Calculated properties

Within hybrid DFT (HSE06), the (110) surface of ScHfRuCo (P4mm) (slab thickness = 4.5 Å) is found to have a calculated band gap of 0.00 eV.

Within hybrid DFT (HSE06), the (110) surface of La3Cu (P4/mmm) (5.1 Å film) (remark: doubtful: it includes the strain energy of another functional's geometry) is found to have a surface energy of 0.67 J/m².

The (100) surface of Cs$_{2}$CuAuCl$_{6}$ (I4/mmm) (slab thickness = 10.7 Å) was studied in optB88-vdW, where its ionization potential equals 5.96 eV.

Within hybrid DFT (HSE06), Rb substituting for K (next to 4 K, 3 Mg and 4 Sn) in K4MgCdSn2 (P-6m2) (1 in 16) is found to have a substitution energy of 0.14 eV.

A neutral S vacancy (4-fold site) in CoVS3 (P21/m) (30-atom cell, from the pure elements) was studied in DFT-LDA (remark: doubtful: it includes the strain energy of another functional's geometry), where its defect formation energy equals 2.92 eV.

The (100) surface of CaScTiPt$_{2}$ (I-4m2) (slab thickness = 10.9 Å) was studied in rev-vdW-DF2, where its surface energy equals 1.50 J/m².

Within PET-OMat-S (machine-learned potential), La3RuTe (C2/m) is found to have a lowest optical phonon at the zone centre (negative if imaginary) of 37.64 cm⁻¹.

Within DFT (PBEsol), the neutral Rh$_{\mathrm{Pd}}$ defect in RhPdCuAl (F-43m) (pure-element reservoirs, 32-atom supercell) is found to have a defect formation energy of 0.39 eV.

Within optB86b-vdW, the In$_{\mathrm{Tl}}$ defect in CaTl$_{2}$O$_{4}$ (Cmcm) (sublattice concentration 1/12) (remark: doubtful: it includes the strain energy of another functional's geometry) is found to have a substitution energy of -2.29 eV.

Within r²SCAN+rVV10, the Pd$_{\mathrm{Cu}}$ defect (site 3 of 3) in Ti$_{3}$Cu$_{4}$Al (Pmm2) (sublattice concentration 1/16) is found to have a density of states within about 0.4 eV of the Fermi level of 0.641 states/eV per atom.

Within DFT (r2SCAN), D03 Mg$_{3}$Pr is found to have a volume of 25.9 Å³ per atom. Experimentally, it has a volume of 25.48 Å³/atom (diffraction).

Within DFT (r2SCAN), the (10-10) surface of SrNiO$_{3}$ (P6$_{3}$mc) (slab thickness = 9.3 Å) is found to have an electron affinity of 2.80 eV.